Computed values

Crystal	Symmetry	System	Functional	Remark	Result	experimental value
Mn3Pt2	P4/mmm	-	DFT-PBEsol	not the ground state; doubtful	N(E) within ~0.2 eV of EF 0.808 states/eV per atom; spin polarisation near the Fermi level 15.94 %; largest on-site spin moment 3.721 Bohr magnetons	-
NbPtS2Se2	#164	-	BEEF-vdW	doubtful: it relaxed to a cell whose proportions differ from the given one's by over 8%	volume per atom 23 Å³ per atom	-
monoclinic H2CdO2	-	+2% (001) biaxial strain	DFT-PBEsol	-	energy relative to the unstrained structure 1.669 meV/atom; average in-plane stress (tensile positive) 1.324 GPa	-
Zr2TiGeO8	#47	-	rigid-ion Morse (force field)	-	volume per atom 11 Å³ per atom	-
YLu3O8	#8	-	SOGGA11-X	-	calculated band-gap energy 8.1 eV	-
ordered FrZn0.5Cd0.5I3	#164	-	AM05	-	CBM effective mass 0.66 m_0	-
NaHS	#87	+1.2% (001) biaxial strain	DFT-r2SCAN	-	volume per atom 18 Å³ per atom	-
ordered Zr0.5Ti0.5PtSi	#115	-3% (001) biaxial strain	DFT-r2SCAN	-	volume per atom 17 Å³ per atom	-
anatase HfO2	-	uniaxial ε_[001] = +2%, ε⊥ = 0	DFT-PBEsol	-	energy relative to the unstrained structure 3.600 meV/atom; uniaxial tensile stress (negative in compression) 4.567 GPa	-
BiTaO4	Cmc21	-	DFT-r2SCAN	-	ρ_calc 9.042 g/cm³; ⟨dNN⟩ 2.015 Å; lattice parameter along the a axis 3.923 Å; unit cell dimension b 15.15 Å; lattice constant c 5.612 Å; mean distance d_avg of the 6 nearest atoms from the Ta site 1.988 Å	BiTaO4 (phase not stated): density = 9.149 g/cm³ (from XRD lattice parameters)
ZrTaV2Ge2	#99	-	LAK	-	N(E) within ~0.2 eV of EF 0.376 states/eV per atom	-
Al2BAs3	#119	-	rSCAN	-	volume per atom 20 Å³ per atom	-
LiPtH	#123	-	DFT-PBEsol	-	N(E) within ~0.2 eV of EF 0.145 states/eV per atom; Hill-averaged shear modulus GH 53.44 GPa; E_Hill 138.1 GPa; single-crystal elastic constant C11 352.9 GPa; single-crystal elastic constant C12 103.7 GPa; single-crystal elastic constant C13 38.78 GPa	-
Hf3CN2	#139	-	DFT-PBEsol	-	intrinsic resistivity at 300 K 11 μΩ cm	-
CuPt-ordered GaAs0.5Sb0.5	-	+1.5% (0001) biaxial strain	PET-MAD-S 1.6 (machine-learned potential)	-	volume per atom 26 Å³ per atom	-
NbRh3	Pm-3m	+1.5% biaxial strain in the (110) plane	r2SCAN-L	-	volume per atom 15 Å³ per atom	unstrained NbRh3 (Pm-3m): volume = 14.34 Å³/atom (diffraction)
TaNi2	#227	-	DFT-PBEsol	without LO-TO splitting	highest-frequency Γ mode without LO–TO splitting 408 1/cm	-
SrPdNiZn	R3m	-	DFT-r2SCAN	-	ρ_calc 6.306 g/cm³; ⟨dNN⟩ 2.606 Å; lattice parameter along the a axis 4.301 Å; lattice constant c 15.68 Å; mean distance d_avg of the 6 nearest atoms from the Pd site 2.505 Å	-
Y2VPt3	R-3m	-	PBEsol+DMFT	-	maximum dynamically screened moment of a d shell in the paramagnetic state 1.576 Bohr magnetons; largest instantaneous d-shell magnetic moment 2.372 Bohr magnetons; mass enhancement m*/m 1.870	-
GaAlB2N4	R3m	-	PET-MAD-S 1.6 (machine-learned potential)	-	volume per atom 8 Å³ per atom	-
Mg5ZnO6	#123	-	DFT-HSE06	-	calculated band-gap energy 4.7 eV	-
LaIr2B2N	#139	-	r2SCAN+rVV10+SOC	-	formation enthalpy -1.1 eV/atom	-
MgO	-	+1.2% (110) biaxial strain	DFT-PBEsol	-	energy relative to the unstrained structure 2.689 meV/atom; average in-plane stress (tensile positive) 4.356 GPa	-
V3Al	Pm-3n	+1.5% uniaxial strain along [110]	DFT-PBEsol	-	frequency of the lowest Γ-point optical mode (negative values denote imaginary frequencies) 118.4 1/cm	-
ZnMgPtSb	#216	lattice fixed to that of LiMgPtSb	N12	-	calculated band-gap energy 0.0 eV	-
MgLaCuP2	P3m1	-	MVS	-	calculated Eg (direct) 1.534 eV	-
Ti2Co	I4/mmm	-	r2SCAN+SOC	-	net spin moment 0.2 Bohr magnetons per atom	-
Hf3TiCN3	#25	lattice fixed to that of Hf3ZrCN3	DFT-r2SCAN	-	calculated band-gap energy 0.0 eV	-
NbMnRuIr	#216	+1% (111) biaxial strain	DFT-HSE06	-	net spin moment 1.2 Bohr magnetons per atom	-
ordered Sn0.3Si0.7	#119	-	GFN1-xTB (tight binding)	-	volume per atom 25 Å³ per atom	-
Rb4SnP2	#166	-	SevenNet-0 (machine-learned potential)	-	volume per atom 42 Å³ per atom	-
Ca3MgCu2	#123	(100) biaxial strain, ε∥ = +1%, ε⊥ = 0	DFT-r2SCAN	-	⟨dNN⟩ 3.147 Å; minimum first-shell distance around Ca 3.061 Å; longest Ca bond length in the first coordination shell 3.101 Å	-